First-principles data

When CaCuP₂O₇ (space group P2₁/c, No. 14) is calculated with revPBE (remark: of the electrons alone, at long wavelengths), the refractive index is 1.87 and the n_max − n_min is 0.204. As measured, CdCl2 (R-3m) has a volume of 24.94 Å³/atom (diffraction). We ran MACE-MPA-0 (a learned potential that was trained on PBE), at its own relaxed structure and not DFT's on CdCl₂ (space group R3̄m, No. 166) and found that its volume per atom is 29.8 A^3/atom. Experiment gives NiWO4 (P2/c) a highest zone-centre phonon of 892 cm⁻¹ (monoclinic wolframite, single crystal, 300 K, polarized Raman scattering). When NiWO4 (space group P2/c) is calculated with hybrid DFT (HSE06) (remark: without LO-TO splitting), the highest phonon wavenumber at q = 0 (without LO–TO splitting) is 915 cm-1. When CuH (space group P6₃mc, No. 186) is calculated with vdW-DF2, the shear modulus of a randomly oriented polycrystal is 23.9 GPa, the Young's modulus (isotropic average) is 65.0 GPa, the orientation-averaged Poisson's ratio is 0.362, the stiffness matrix element C11 is 111 GPa, the stiffness matrix element C12 is 64.1 GPa and the stiffness matrix element C13 is 61.5 GPa. Experimentally, Zr2InC (P63/mmc) has a = 3.34, c = 14.91 Å (MAX phase). We ran r2SCAN0 on Zr₂InC MAX phase and found that its lattice constant a is 3.351 angstrom and its c-axis lattice parameter is 14.977 angstrom. When Cu2ZnSnSe4 (tetragonal, I-4) is measured, the band gap is 1.0 eV. We ran HSE06 with spin-orbit coupling on stannite Cu₂ZnSnSe₄ (geometry: r2SCAN) and found that its calculated direct band gap is 0.53 eV. We ran r2SCAN0 on ordered scheelite-type Bi₃FeMo₂O₁₂ and found that its volume per atom is 13.7 A^3/atom. When β-CdP₂ (space group P4₃2₁2, No. 96) is calculated with r2SCAN+rVV10, the static dielectric constant is 10.6. In experiments on Ba3NiTa2O9 (P-3m1), a = 5.755, c = 7.075 Å (1:2 ordered hexagonal perovskite). We ran RPBE on Ba₃NiTa₂O₉ (space group P3̄m1, No. 164) and found that its lattice constant a is 5.857 angstrom and its c-axis lattice parameter is 7.206 angstrom. When KFeO₂ (space group Pbca, No. 61) is calculated with B3LYP, the calculated band-gap energy is 4.65 eV. When KAl₃(SO₄)₂(OH)₆ (space group R3̄m, No. 166) is calculated with vdW-DF2, the shear modulus of a randomly oriented polycrystal is 47.7 GPa, the Young's modulus (isotropic average) is 114 GPa, the orientation-averaged Poisson's ratio is 0.189, the stiffness matrix element C11 is 170 GPa, the stiffness matrix element C12 is 44.6 GPa and the stiffness matrix element C13 is 26.5 GPa. Measurements on Mo2S3 (P21/m) find a volume of 16.48 Å³/atom (diffraction). When Mo2S3 (space group P21/m) is calculated with DFT (PBEsol), the volume per atom is 15.9 A^3/atom. In the lab, NiF2 (P42/mnm) shows a cohesive energy of 4.26 eV per atom (heats of formation). When rutile NiF2 (space group P42/mnm) is calculated with DFT (r2SCAN), the E_coh is 4.39 eV/atom. We ran rev-vdW-DF2 on ulexite (NaCaB₅O₆(OH)₆·5H₂O) and found that its stiffness matrix element C33 is 67.7 GPa, its stiffness matrix element C44 is 19.4 GPa and its stiffness matrix element C66 is 14.2 GPa. Experimentally, La3CuO2S3 (Pnma) has a = 14.032, b = 3.934, c = 12.521 Å (diffraction, on the paper's own axes). We ran BLYP on La₃CuO₂S₃ (space group Pnma, No. 62) and found that its lattice constant a is 14.372 angstrom, its b is 4.014 angstrom and its c-axis lattice parameter is 12.863 angstrom. We ran LAK on CsBa₂SnS₄Cl (space group P2₁/c, No. 14) and found that its lattice constant a is 10.090 angstrom, its b is 8.986 angstrom, its c-axis lattice parameter is 12.781 angstrom and its lattice angle β is 90.90 degrees. We ran optB88-vdW on skutterudite IrAs₃ and found that its stiffness matrix element C33 is 249 GPa, its stiffness matrix element C44 is 78.5 GPa and its stiffness matrix element C66 is 78.5 GPa. When CdS (F-43m) is measured, a = 5.833 Å (zincblende). We ran r2SCANh on hawleyite (CdS) and found that its lattice constant a is 5.870 angstrom. When kyawthuite (BiSbO4) (space group C2/c) is calculated with PBE0 (remark: the highest polar mode's), the TO phonon wavenumber at the Brillouin zone centre is 721 cm-1. In experiments on Cs2TeI6 (Fm-3m), a = 11.72 Å (cubic). When Cs2TeI6 (space group Fm-3m) is calculated with DFT (PBE), the lattice constant a is 12.093 angstrom. When GdSi (Pnma) is measured, the volume is 22.12 Å³/atom (diffraction). When GdSi (space group Pnma, No. 62) is calculated with rev-vdW-DF2, the volume per atom is 22.1 A^3/atom. As measured, MoI2 (Cmce) has a formation enthalpy of -105 kJ/mol. When MoI2 (space group Cmce) is calculated with LAK, the formation energy from the elements is -0.45 eV/atom. When SmAlO₃ perovskite is calculated with HSE06+D3, the stiffness matrix element C33 is 426 GPa, the stiffness matrix element C44 is 158 GPa and the stiffness matrix element C66 is 155 GPa. When Pb₂VO₂(SeO₃)₂Cl (space group P2₁, No. 4) is calculated with r2SCAN+D4, the formation energy from the elements is -1.51 eV/atom. Experimentally, La2O3 (P-3m1) has a bulk modulus of 113 GPa (powder, high-pressure equation of state). When hexagonal La2O3 (space group P-3m1) is calculated with HSE06, Reuss's bound, as under hydrostatic pressure, the bulk modulus B is 117 GPa. Measurements on BaO (Fm-3m) find a cohesive energy of 983 kJ/mol (298 K, standard enthalpy of atomisation). When rock-salt BaO (geometry: r2SCAN) is calculated with RPA, the E_coh is 4.93 eV/atom. In experiments on TlBr (Pm-3m), the band gap is 2.68 eV (CsCl type, indirect). When CsCl-type TlBr is calculated with BLYP, the calculated band-gap energy is 2.27 eV. When Nb2AlC MAX phase (space group P63/mmc) is calculated with DFT (PBE) (remark: without LO-TO splitting), the highest phonon wavenumber at q = 0 (without LO–TO splitting) is 633 cm-1. Experimentally, BaHo2ZnO5 (Pnma) has a volume of 13.85 Å³/atom (diffraction). When BaHo₂ZnO₅ (space group Pnma, No. 62) is calculated with HSEsol, the volume per atom is 13.2 A^3/atom. We ran optB86b-vdW on Ba₂B₆O₉(OH)₄ (space group P2₁, No. 4) and found that its lattice constant a is 6.820 angstrom, its b is 8.729 angstrom, its c-axis lattice parameter is 8.437 angstrom and its lattice angle β is 100.73 degrees. We ran revTPSS on K2SO4 (space group Pnma) and found that its stiffness matrix element C33 is 43.4 GPa, its stiffness matrix element C44 is 8.6 GPa and its stiffness matrix element C66 is 16.8 GPa. When LaV₂Al₂₀ (space group Fd3̄m, No. 227) is calculated with r2SCAN+D3, the magnetization M is 0.00 μB per atom.